DFT results

1. InGa$_2$Al$_2$P$_5$ (space group I$\bar{4}$m2), biaxial ε$_∥$ = -4.5%, (001) plane: GFN1-xTB (tight binding) volume per atom 22 Å3/atom
2. ScNbNi$_4$Al$_2$ (space group P$\bar{6}$m2): DFT (r2SCAN) ρ$_{calc}$ 6.377 g cm⁻³, ⟨d$_{NN}$⟩ 2.472 Å, unit-cell edge length a 4.038 Å, c 7.865 Å, ⟨d$_{NN}$⟩ (Nb site, 8-fold coordination) 2.616 Å
3. Cr3Al2B2 (space group Cmmm), +1% biaxial strain in the (001) plane: DFT (PBEsol) (remark: not the ground state) near-Fermi-level density of states (DOS, window half-width ≈ 0.2 eV) 0.662 states/eV per atom, near-E$_F$ spin polarization -13.25 %, largest local magnetic moment (spin contribution) 2.094 μ_B, E$_{strained}$ − E$_{unstrained}$ 2.547 meV per atom, mean biaxial stress (tension positive) 3.904 GPa
4. carbon dioxide (CO$_2$) (space group P4$_2$/mnm), under 3 GPa pressure: HSE06+D3 (remark: without LO-TO splitting) ω$_{max}$(Γ) 2440 1/cm [experiment: CO2 (alpha-CO2 (cubic), Pa-3): highest zone-centre phonon = 2344 cm⁻¹ (film, 65 K, infrared transmission spectroscopy)]
5. Sr$_4$AuZn$_3$ (space group Pmm2): DFT (PBEsol) softest optical mode frequency at q = 0 (negative if unstable) 42.19 1/cm
6. HfVCo$_2$B$_6$ (space group C2/m): MACE-MPA-0 (machine-learned potential) (remark: without LO-TO splitting) ω$_{max}$(Γ) 896 1/cm
7. Ta3Ni5 (space group Cmmm): LDA (VWN) near-Fermi-level density of states (DOS, window half-width ≈ 0.2 eV) 0.616 states/eV per atom
8. Fe$_4$CoPd$_2$Ni (space group P4/mmm): EAM (force field) Voigt–Reuss–Hill shear modulus 48.83 GPa, Young's modulus (Voigt–Reuss–Hill average) 132.4 GPa, C$_{11}$ 244.5 GPa, C$_{12}$ 76.00 GPa, C$_{13}$ 137.5 GPa, C$_{33}$ 185.9 GPa
9. BaAu2P4 (space group Fddd): DFT (r2SCAN) volume per atom 23 Å3/atom [experiment: volume = 22.54 Å³/atom (293 K, diffraction)]
10. HfZrW$_4$Mo$_2$C$_6$ (space group Pm): DFT (PBEsol) volume per atom 12 Å3/atom
11. MgGa2O4 (space group Cmce): SevenNet-0+D3(BJ) (machine-learned potential) E$_{form}$ -2.2 eV/atom
12. Ca$_3$CdZn$_2$N$_2$As$_2$ (space group Pm): HSEsol theoretical electronic band gap 0.7 eV